Calculated properties

| Formula | Symmetry | Case | Theory | Remark | Calculated E_gap [eV] | measured |
|---|---|---|---|---|---|---|
| tetragonal PrAgS2 | P-42_1m | - | HSE06 | 4f levels left out | 2.15 | - |
| triclinic Y2Mn3O6 | P-1 | - | r²SCAN+U | - | 2.10 | - |
| CsCl-type europium sulfide | - | - | r2SCAN | - | 0.00 | EuS (Fm-3m): optical gap 1.64 eV (at an unstated temperature, by optical absorption) |
| Ba2CoMnO6 | Pmma | - | r²SCAN+U | - | 1.56 | - |
| tetragonal Mg2CoH5 (magnesium cobalt hydride) | I4mm | start: HSE06 | GW (G0W0@HSE06) | - | 1.49 | Mg2CoH5 (P4/nmm): band gap 2.0 eV (empty Mg p-states to valence band edge, X-ray absorption and emission) |
| rhombohedral TiVO3 | R3c | - | r2SCAN | - | 0.48 | - |
| rhombohedral LiFeS2 | R3m | - | HSE06 | - | 1.88 | - |
| cubic V3Cr | Fm-3m | - | PBE | - | 0.00 | - |
| rhombohedral MgV2B6 | R-3m | - | r2SCAN | - | 0.00 | - |
| hexagonal YbMnB4 | P6/mmm | - | r2SCAN | - | 0.00 | - |
| Cs2HfCl6 | Fm-3m | - | DD-r²SCANH with spin-orbit coupling | - | 7.27 | optical gap 5.6 eV (powder, photoluminescence excitation maximum of the intrinsic 375 nm emission) |
| tetragonal KLiSe | P4/nmm | - | r2SCAN | - | 3.22 | - |
| tetragonal Na3PSe4 (sodium tetraselenophosphate) | P-42_1c | - | an optimally tuned hybrid with spin-orbit coupling | - | 2.86 | - |
| VTeS | P21/m | - | r2SCAN | - | 0.00 | - |
| monoclinic AgSr2AuO4 | C2/m | - | HSE06 | - | 2.77 | - |
| hexagonal Ba3TaS5 | P6_3/mcm | - | HSE06 | - | 0.00 | - |
| LaLuOSe2 | P21/m | - | HSE06 | - | 2.66 | - |
| Li2NiVO4 | Cm | - | r2SCAN | - | 0.72 | - |
| monoclinic Rb2In2H3 | C2/m | start: r²SCAN | GW (G0W0@r²SCAN) | - | 1.24 | - |
| tetragonal SnReF8 | P4/mmm | - | HSE06 | - | 2.78 | - |
| orthorhombic LiYS2 | Pnma | - | HSE06 | - | 3.21 | - |
| tetragonal CdMoTeO6 (cadmium telluromolybdate) | P-42_1m | - | HSE06 | - | 4.32 | band gap 3.59 eV (tetragonal) |
| O3-type potassium chromite | - | - | HSE06 | - | 4.79 | - |
| orthorhombic Cs2Rb5In2Br9 | Amm2 | - | r²SCAN+rVV10 | - | 2.52 | - |